First-principles data

Within MEAM (force field), L12 Cu<sub>3</sub>Pt (biaxially strained by +2.4% in the (001) plane) is found to have a strain-induced change in total energy of 5.452 meV/atom and an avg. in-plane stress (+ = tension) of 2.734 GPa.

RhHfLiGe (space group F-43m) was studied in MS2, where its mean atomic volume equals 14.7 Å^3/atom.

ZnBe<sub>4</sub>Se<sub>5</sub> (space group R3m) was studied in PET-OMat-S (machine-learned potential), where its Voigt–Reuss–Hill shear modulus equals 45.33 GPa, its E<sub>VRH</sub> equals 111.4 GPa, its C<sub>11</sub> equals 133.8 GPa, its C<sub>12</sub> equals 36.39 GPa, its C<sub>13</sub> equals 30.85 GPa and its C<sub>33</sub> equals 152.8 GPa.

Ga<sub>5</sub>PAsSb<sub>3</sub> (space group R3m) (ε<sub>biax</sub> = +1.6% in the (10-10) plane, all other strains zero) was studied in DFT-r2SCAN, where its lowest optical phonon frequency at Γ (imaginary shown as negative) equals 37.62 1/cm.

Hf2MoAu (space group P4/mmm) was studied in DFT-PBEsol, where its N(E) within ~0.2 eV of E<sub>F</sub> equals 0.751 states/eV per atom, its average Fermi velocity equals 4.243 10⁵ m/s, its Voigt–Reuss–Hill shear modulus equals 55.51 GPa, its E<sub>VRH</sub> equals 149.8 GPa, its C<sub>11</sub> equals 249.6 GPa and its C<sub>12</sub> equals 138.3 GPa.

K2PtS2 (space group Cmc21) was studied in rev-vdW-DF2, where its mean atomic volume equals 24.7 Å^3/atom. Experimentally, K2PtS2 (Immm) has a volume of 23.82 Å³/atom (diffraction).

Within DFT-HSE06, K<sub>4</sub>H<sub>4</sub>Te<sub>3</sub>S (space group P1) (remark: doubtful: it includes the strain energy of another functional's geometry) is found to have an enthalpy of mixing ΔH<sub>mix</sub> from the P1 end members KHTe and KHS of 10.85 meV/atom.

AlNbTiC (space group P-6m2) was studied in DFT-PBEsol, where its mean atomic volume equals 13.9 Å^3/atom.